{"compound": "γ-Si3N4", "space_group": "Fd-3m", "system": "+5.4% shear strain between [001] and [110]", "method": "r²SCAN", "mean distance to the nearest neighbour [Å]": 1.797, "shortest distance from N to its first shell of neighbours [Å]": 1.740, "longest distance from N to its first shell of neighbours [Å]": 1.883}
{"compound": "SnGeSiO6", "space_group": "#149", "system": "(0001) in-plane biaxial strain of -4.5%, no out-of-plane cell relaxation", "method": "rigid-ion Morse (force field)", "remark": "without LO-TO splitting", "top optical phonon [cm-1]": 1007}
{"compound": "Li2AgBiS4", "space_group": "I-42m", "method": "MACE-MPA-0 (machine-learned potential)", "elastic constant C44 [GPa]": 13.55, "Poisson's ratio (Hill average)": 0.386, "longitudinal speed of sound in a polycrystal [km/s]": 3.258, "transverse speed of sound in a polycrystal [km/s]": 1.404, "elastic Debye temperature [K]": 165.3}
{"compound": "Zr2Pt2GaSb", "space_group": "I-42d", "system": "at 4 GPa", "method": "HSE", "volume [Å³/atom]": 20}
{"compound": "CaMgSe2", "space_group": "#166", "method": "vdW-DF-C09", "mean electron mass [m_e]": 0.43}
{"compound": "Ca4Ru", "space_group": "#221", "method": "vdW-DF3-opt2", "Poisson's ratio (Hill average)": 0.277, "longitudinal speed of sound in a polycrystal [km/s]": 4.308, "transverse speed of sound in a polycrystal [km/s]": 2.392, "elastic Debye temperature [K]": 246.5}
{"compound": "In3Al2AsSb4", "space_group": "#160", "system": "P = 4.5 GPa", "method": "SevenNet-l3i5 (machine-learned potential)", "lowest optical phonon at the zone centre (negative if imaginary) [cm⁻¹]": 11.36}
{"compound": "V2Ir3Si", "space_group": "#123", "method": "TM", "density of states within about 0.2 eV of the Fermi level [states/eV per atom]": 0.642}
{"compound": "Y2ScInN4", "space_group": "#65", "method": "HSE", "energy of formation [eV/atom]": -1.4}
{"compound": "In2Al3As3P2", "space_group": "#160", "system": "P = 3 GPa", "method": "r²SCAN", "remark": "without LO-TO splitting", "top optical phonon [cm-1]": 470}
{"compound": "CsKNa2Se2", "space_group": "#99", "method": "GGA-PBEsol", "remark": "doubtful", "lowest optical phonon at the zone centre (negative if imaginary) [cm⁻¹]": 61.16}
{"compound": "cubic HgTe", "space_group": "#216", "system": "-1.2% isotropic strain within the (001) plane", "experiment": "unstrained HgTe (F-43m): volume 33.70 Å³/atom (diffraction)", "method": "LAK", "volume [Å³/atom]": 38}
{"compound": "GeSi2C2Sn", "space_group": "#156", "method": "DFT-LDA", "remark": "doubtful: it includes the strain energy of another functional's geometry", "energy of formation [eV/atom]": 0.5}
{"compound": "Al5P2As2Sb", "space_group": "#44", "method": "DFT-LDA", "volume [Å³/atom]": 22}
{"compound": "Ra2ZnSO6", "space_group": "Fm-3m", "method": "HISS", "remark": "doubtful", "calculated smallest direct gap [eV]": 2.320}
{"compound": "Al5PSb4", "space_group": "#160", "method": "GGA-PBEsol", "remark": "without LO-TO splitting", "top optical phonon [cm-1]": 414}
{"compound": "Ca2BeN2", "space_group": "#139", "method": "HSE", "calculated smallest direct gap [eV]": 2.079}
{"compound": "NbMoN", "space_group": "#129", "system": "+1% isotropic strain within the (001) plane", "method": "HSE", "lowest optical phonon at the zone centre (negative if imaginary) [cm⁻¹]": 142.0}
{"compound": "ZrS2", "space_group": "#166", "system": "+1% isotropic strain within the (0001) plane", "experiment": "unstrained ZrS2 (1T trigonal, P-3m1): highest zone-centre phonon 334 cm⁻¹ (300 K, micro-Raman spectroscopy)", "method": "HSE06+D3(BJ)", "remark": "without LO-TO splitting", "top optical phonon [cm-1]": 364}
{"compound": "TiAl2", "space_group": "#180", "system": "lattice parameters set to TiSi2 values", "method": "HSE", "calculated band gap [eV]": 0.0}
{"compound": "TaMo2C", "space_group": "#194", "method": "GGA-PBEsol", "density of states within about 0.2 eV of the Fermi level [states/eV per atom]": 0.743, "elastic constant C11 [GPa]": 376.6, "elastic constant C12 [GPa]": 225.6, "elastic constant C13 [GPa]": 163.8, "elastic constant C33 [GPa]": 440.7, "elastic constant C44 [GPa]": -7.66}
{"compound": "Pt6MgAl", "space_group": "Fm-3m", "method": "HISS+SOC", "density of states within about 0.2 eV of the Fermi level [states/eV per atom]": 0.511}
{"compound": "SrCuO6I", "space_group": "P312", "method": "MGGAC", "calculated band gap [eV]": 0.0}
{"compound": "Mg3CuO4", "space_group": "#221", "method": "mBEEF", "volume [Å³/atom]": 9}
{"compound": "CrP2", "space_group": "#194", "method": "GGA-PBEsol", "energy of formation [eV/atom]": -0.4}
{"compound": "tetragonal rutile SnO2", "system": "uniaxial strain ε = +1.2% along [001]", "experiment": "unstrained SnO2 (rutile, P42/mnm): band gap 3.8 eV (powder, UV-vis-NIR diffuse reflectance)", "method": "r²SCANh", "calculated smallest direct gap [eV]": 2.540}
{"compound": "TiTe2", "space_group": "#186", "method": "rVV10", "lowest optical phonon at the zone centre (negative if imaginary) [cm⁻¹]": 20.22}
{"compound": "V3Mo", "space_group": "#71", "method": "GGA-PBEsol", "lattice constant a [Å]": 3.004, "lattice constant b [Å]": 4.256, "lattice constant c [Å]": 8.453, "density [g/cm³]": 7.644, "mean distance to the nearest neighbour [Å]": 2.574}
{"compound": "LaHgAsO", "space_group": "P4/nmm", "method": "r²SCAN+rVV10", "hole mass (harmonic mean over directions) [m_e]": 0.294}
{"compound": "RbAlSi", "space_group": "P63/mmc", "method": "GGA-PBEsol", "shear modulus (Hill average) [GPa]": 23.13, "Young's modulus (Hill average) [GPa]": 56.38, "elastic constant C11 [GPa]": 103.0, "elastic constant C12 [GPa]": 31.69, "elastic constant C13 [GPa]": 5.17}
{"compound": "LaMn2Ge2", "space_group": "#69", "experiment": "LaMn2Ge2 (I4/mmm): ordered moment 3 μB (for Mn, 2 K, neutron diffraction)", "method": "GGA-PBEsol", "density of states within about 0.4 eV of the Fermi level [states/eV per atom]": 0.699, "spin polarisation near the Fermi level [%]": -23.56, "largest spin moment on one atom [μB]": 2.018}
{"compound": "RbKCa2Sb2", "space_group": "#99", "method": "GGA-PBEsol", "bulk modulus [GPa]": 20}